LiBaN in Pnma by r²SCAN => enthalpy of formation -0.52 eV/atom
RbFeO2 in P6_3/mmc by r²SCAN => theoretical density 3.73 g/cm³, E_hull (compound itself excluded from the hull) 15 meV/atom, cohesive energy Ec 4.54 eV/atom
Hf2SnSe5 in Pmmn by HSE06 => calculated minimum vertical gap between the valence and conduction bands 1.70 eV
Ni2MnS3 in P-3m1 by r2SCAN+rVV10 => atomic volume 15.5 A^3/atom
NaSi2BO6 in P1 by r²SCAN => theoretical density 2.64 g/cm³, E_hull (compound itself excluded from the hull) 20 meV/atom, cohesive energy Ec 6.16 eV/atom
Mg3V2O5 in C2/m by r2SCAN+U => atomic volume 9.6 A^3/atom
Ca2NCl in R-3m by G0W0 from r2SCAN, before the exciton => calculated G0W0 band gap without excitonic effects 4.19 eV
Hg2Al4Po3Te5 in Pm by r2SCAN+rVV10 => magnetic moment per atom 0.00 μB per atom
Sr2MnMoO6 in R-3 by r2SCAN+U => atomic volume 12.8 A^3/atom; vs observed: Sr2MnMoO6 (P21/c): volume = 12.81 Å³/atom (diffraction)
CsBiS2 in C2/c by r2SCAN+rVV10 => enthalpy of formation -0.87 eV/atom
Ti2Co3Sn in P-3m1 by r²SCAN => magnetic moment per atom 0.50 μB per atom
Ba2CeZrO6 in C2/m by HSE06 => calculated bandgap 4.24 eV
Hg3Se2Cl2 in I213 by HSE06+D3 => enthalpy of formation -0.57 eV/atom
Li3MnAgBi2 in I2_12_12_1 by r2SCAN+rVV10 => calculated minimum vertical gap between the valence and conduction bands 0.62 eV
Tl2Ag2HfSe4 in C2/m by r2SCAN+rVV10 => theoretical density 8.49 g/cm³, E_hull (compound itself excluded from the hull) 17 meV/atom, cohesive energy Ec 3.88 eV/atom
L10 PdHg by r²SCAN => atomic volume 17.5 A^3/atom; vs observed: volume = 16.95 Å³/atom (diffraction)
TiFe in P4mm by r²SCAN => atomic volume 13.2 A^3/atom; vs observed: TiFe (Pm-3m): volume = 13.18 Å³/atom (diffraction)
CsRbI2 in P4/mmm by HSE06 => calculated bandgap 4.60 eV
CePO4 in I-42m by r2SCAN+U => calculated bandgap 1.88 eV
NaLuS2 in R-3m by HSE06 => calculated bandgap 3.23 eV
HfVO3 in R3c by r2SCAN+U => atomic volume 11.7 A^3/atom
Li2BaCaN2 in Pmn2_1 by r²SCAN => theoretical density 3.73 g/cm³, E_hull (compound itself excluded from the hull) 21 meV/atom, cohesive energy Ec 3.45 eV/atom
NaLiMg2H6 in Pmc2_1 by r²SCAN => atomic volume 10.2 A^3/atom
RbBi3O4Br2 in Amm2 by r2SCANh => calculated minimum vertical gap between the valence and conduction bands 3.70 eV, theoretical density 7.17 g/cm³, E_hull (compound itself excluded from the hull) 20 meV/atom
chalcostibite CuSbS2 by r2SCAN, on the structure from r2SCANh, of the electrons alone, at long wavelengths => r2SCAN refractive index 3.412, r2SCAN birefringence 0.181
HfRhBi in F-43m by GGA-PBE => theoretical density 12.28 g/cm³, cohesive energy Ec 5.51 eV/atom
CuPdF4 in C2/m by r²SCAN => calculated minimum vertical gap between the valence and conduction bands 1.17 eV
AlHTe in R-3 by r²SCAN => enthalpy of formation -0.29 eV/atom
W2B in I4/mcm by GGA-PBE => atomic volume 12.4 A^3/atom; vs observed: volume = 12.26 Å³/atom (diffraction)
Lu4W3Mo3O24 in P2_12_12 by r²SCAN => enthalpy of formation -2.77 eV/atom
LiBiFe2O6 in Fdd2 by r2SCAN+U => maximum local moment m_max 3.97 μ_B, μ_0M_s 0.00 T, energetic preference for ferromagnetism over the lowest-lying alternative ordering -27 meV per magnetic atom
WTeSe in P6_3mc by r2SCAN+rVV10 => magnetic moment per atom 0.00 μB per atom